First-principles data

RS-DDH predicts that oxygen-site hydrogen (site 5 of 5) in y-Y<sub>2</sub>Si<sub>2</sub>O<sub>7</sub> (1 out of 28) has a calculated largest spacing between adjacent energy levels near the Fermi level of 4.218 eV, a calculated gap between the highest occupied and lowest unoccupied levels of 3.330 eV, a total magnetic moment per cell of 1 μ_B and a largest local magnetic moment (spin contribution) of 0.094 μ_B.

r2SCAN predicts that Li2RhAl (F-43m) has an electronic density of states near the Fermi level (within about 0.4 eV) of 0.287 states/eV per atom.

PBEsol predicts that neutral cobalt on the nickel site in Ir<sub>2</sub>RhCo<sub>4</sub>Ni intermetallic (P4/mmm, no. 123) (32-atom supercell, referenced to the pure elements) has a ΔE<sub>f</sub> of -0.04 eV.

r2SCAN+rVV10 predicts that a Ga<sub>2</sub>BN<sub>2</sub>P(100) slab (Imm2, no. 44) (6.4 Å thick layer) has a calculated E<sub>g</sub> (direct) of 2.069 eV.

OFR2 predicts that PbTaNbV2O11 (R3m) has a median optical transition energy of 5.744 eV.

r2SCAN predicts that the (10-10) surface of NiCu5 (P-3m1) (6.5 Å film) has a work function of 4.52 eV.

BEEF-vdW predicts that the (110) surface plane of Zr<sub>2</sub>CrZn intermetallic (P4/mmm, no. 123) (6.9 Å thick layer) has an electronic density of states near the Fermi level (within about 0.2 eV) of 1.153 states/eV per atom, a spin polarization near the Fermi level of -24.26 % and a largest local magnetic moment (spin contribution) of 2.732 μ_B.

PET-OMat-S (machine-learned potential) gives a neutral carbon-site vacancy (next to 1 Mo, 2 Nb and 3 Ta) in Ta<sub>4</sub>NbMo<sub>2</sub>C<sub>7</sub> (tantalum niobium molybdenum carbide) (Cm, no. 8) (42-atom supercell, referenced to the pure elements) a ΔE<sub>f</sub> of 0.01 eV.

HSE06 predicts that KNaZnO<sub>2</sub> (potassium sodium zinc oxide) (C2/c, no. 15) has a minimum distance between any two atoms of 1.973 angstrom.

SevenNet-l3i5+D3(BJ) (machine-learned potential) gives Ba2SrSi3O9 (R-3m) a compression modulus of 135 GPa.

optB86b-vdW gives a neutral arsenic-site vacancy (site 1 of 2) in LiAs (lithium arsenide) (P2<sub>1</sub>/c, no. 14) (lithium-rich, 32 atoms/cell) (remark: doubtful: it includes the strain energy of another functional's geometry) a ΔE<sub>f</sub> of 0.10 eV.

HSE06 predicts that gallium-site indium in CuGa<sub>2</sub>AsS<sub>2</sub> (I-4m2, no. 119) (1 out of 10) has a calculated gap between the highest occupied and lowest unoccupied levels of 1.145 eV.

LDA predicts that a CaGeSeO<sub>6</sub>(11-20) slab (P312, no. 149) (9.8 Å thick layer) (remark: doubtful: it includes the strain energy of another functional's geometry) has a specific surface energy of 1.33 J/m2.

HISS predicts that Ba<sub>2</sub>Ir<sub>2</sub>SO<sub>3</sub> (Pm, no. 6) has an electronic density of states near the Fermi level (within about 0.4 eV) of 0.278 states/eV per atom.

rev-vdW-DF2 gives zirconium-site molybdenum (next to 2 In and 10 Zr) in Zr<sub>5</sub>In intermetallic (P-62m, no. 189) (1 out of 30) (remark: doubtful: it includes the strain energy of another functional's geometry) a substitution energy E<sub>sub</sub> of 0.88 eV.

r2SCAN predicts that the (11-20) surface of Mg4Pt2PdAg (R-3m) (6.7 Å film) has a specific surface energy of 1.18 J/m2.

mBEEF predicts that the (010) surface of Mg8Au3Sn2 (Cmmm) (13.7 Å film) has a work function of 4.59 eV.

r2SCAN predicts that Ru17PtRh6 (C2) has an a-axis length of 10.14 angstrom, a lattice parameter b of 9.383 angstrom and a unit-cell parameter c of 6.903 angstrom.

HSE06 gives Sc8Bi3SbS4 (Fmm2) a calculated E<sub>g</sub> of 0.00 eV.

r2SCAN+rVV10 predicts that selenium-site cobalt in beta-InSe (doped with 25% cobalt) (remark: doubtful) has a total magnetic moment per cell of 0.359 μ_B and a largest local magnetic moment (spin contribution) of 0.486 μ_B.

HISS+SOC predicts that a Ba<sub>3</sub>Se<sub>2</sub>Po(10-10) slab (P-3m1, no. 164) (16.4 Å thick layer) has an EA of 2.48 eV.

r2SCAN+SOC predicts that a neutral platinum-site vacancy in Y<sub>4</sub>PtSe<sub>2</sub>S (P2/m, no. 10) (cell size N<sub>atoms</sub> = 32) has an electronic density of states near the Fermi level (within about 0.4 eV) of 0.525 states/eV per atom.

PBEsol gives the (010) surface plane of GaAl<sub>2</sub>N<sub>3</sub> (gallium aluminum nitride) (Cc, no. 9) (14.1 Å thick layer) an EA of 3.39 eV.

HSE06+D3(BJ) gives a nanosheet of ordered MoSe<sub>1.8</sub>Te<sub>0.2</sub> (Cm, no. 8) (2L) a calculated E<sub>g</sub> (direct) of 1.658 eV. Experiment gives MoSe1.8Te0.2 (alloy, P63/mmc) an optical gap of 1.49 eV (1 layer, photoluminescence peak).

r2SCAN predicts that vanadium-site manganese (site 3 of 3) in Ti<sub>4</sub>V<sub>3</sub>C<sub>3</sub>N<sub>4</sub> (R3m, no. 160) (doped with 11.1% manganese) (remark: doubtful) has a largest local magnetic moment (spin contribution) of 3.541 μ_B.

optB88-vdW gives the (10-10) surface plane of Y<sub>3</sub>Pd<sub>2</sub>Sn<sub>3</sub> intermetallic (P-62m, no. 189) (19.6 Å thick layer) a work function of 3.80 eV.

PBEsol predicts that the (100) surface plane of Nb<sub>2</sub>Pd intermetallic (I4/mcm, no. 140) (9.5 Å thick layer) has an electronic density of states near the Fermi level (within about 0.2 eV) of 1.156 states/eV per atom.

r2SCAN+SOC predicts that ordered In<sub>0.2</sub>Al<sub>0.8</sub>P<sub>0.6</sub>Sb<sub>0.4</sub> (R3m, no. 160) has a calculated E<sub>g</sub> (direct) of 0.766 eV.

PBEsol gives the (11-20) surface plane of ZnMoF<sub>6</sub> (zinc molybdenum fluoride) (R-3, no. 148) (10.4 Å thick layer) a specific surface energy of 0.48 J/m2.

PBEsol predicts that ordered ZrSe<sub>1.75</sub>S<sub>0.25</sub> (R3m, no. 160) has a ΔE<sub>f</sub> of -1.37 eV/atom.

PBEsol+D3(BJ) gives the (100) surface of Ba3Ge4 (Immm) (10.6 Å film) a work function of 2.62 eV.

PET-OMat-S+D3(BJ) (machine-learned potential) predicts that tin-site aluminum in ZrSnS<sub>2</sub>Se<sub>2</sub> (P-3m1, no. 164) (1 out of 4) has a substitution energy E<sub>sub</sub> of -0.74 eV.